Simulation summary

We ran HSE06@PBE on the cesium silver selenide Cs5AgSe3 (P-62m) and found that its calculated lowest direct bandgap is 1.921 eV. When Li2PdI6 (I4/mmm) is calculated with BLYP (remark: doubtful: it includes the strain energy of another functional's geometry), the ΔH_f is -0.42 eV atom⁻¹. When SnSi7C8 (Pm) (+1.5% equibiaxial strain in (001)) is calculated with GGA-PBE (remark: doubtful: the result may have an error that comes from the set-up or the analysis), the electron effective mass m* is 0.35 mₑ. We ran GGA-PBEsol on TaMo3 (Pm-3n) and found that its ΔH_f is 0.08 eV atom⁻¹. We ran LDA on a two-dimensional structure of CaGeSe3 and found that its density of states within about 0.2 eV of the Fermi energy is 0.752 states/eV per atom. When the cobalt palladium silicide CoPdSi (P-62m) (nonmagnetic calculation) is calculated with GGA-PBEsol, the calculated band-gap energy is 0.00 eV. When the sodium sulfide Na2S (P63/mmc) (under an applied pressure of 2 GPa) is calculated with CHGNet 0.3.0 (machine-learned potential), the V/N is 19.2 Å3/atom. Experiment gives Na2S (Fm-3m) at ambient pressure a volume of 23.39 Å³/atom (diffraction). We ran GFN1-xTB (tight binding) on Si (under an applied pressure of 3 GPa) and found that its Hill-averaged shear modulus G_H is 48.10 GPa, its Young's modulus (Voigt–Reuss–Hill average) is 125.0 GPa, its C11 is 149.4 GPa, its C12 is 80.62 GPa, its C44 is 60.21 GPa and its VRH Poisson's ratio is 0.299. In experiments on Si (A4 (diamond), Fd-3m) at ambient pressure, the C44 is 79 GPa (single crystal). In experiments on Si (Fd-3m) at ambient pressure, the shear modulus is 65 GPa (single crystal, approximate), the Young's modulus is 162 GPa, the C11 is 167.4 GPa (single crystal, 298 K) and the C12 is 63.93 GPa (298 K). In experiments on Si (cubic, Fd-3m) at ambient pressure, the Poisson's ratio is 0.28. We ran PET-OMat-S (machine-learned potential) on the lanthanum cobalt manganese oxide La2CoMnO6 (Fm-3m) and found that its B_0 is 159 GPa. When the hafnium carbide Hf8C5 (R-3m) is calculated with PET-MAD-S 1.6 (machine-learned potential), the C44 is 102.8 GPa, the VRH Poisson's ratio is 0.168, the longitudinal wave velocity of the polycrystalline aggregate is 4.874 km/s, the aggregate shear-wave velocity V_S is 3.080 km/s and the elastic Debye temperature θ_D is 407.6 K. We ran LDA on CuCoAl (Pmmm) (on the lattice of CuRhAl) and found that its density of states within about 0.2 eV of the Fermi energy is 0.658 states/eV per atom, its avg. Fermi velocity v_F is 4.262 10⁵ m/s and its highest spin magnetic moment among all atomic sites is 0.000 Bohr magnetons. When the potassium lanthanum hafnium oxide KLaHf2O6 (I-42m) (+3% strain along [001], no Poisson relaxation) is calculated with HSE06@PBE, the calculated band-gap energy is 6.03 eV.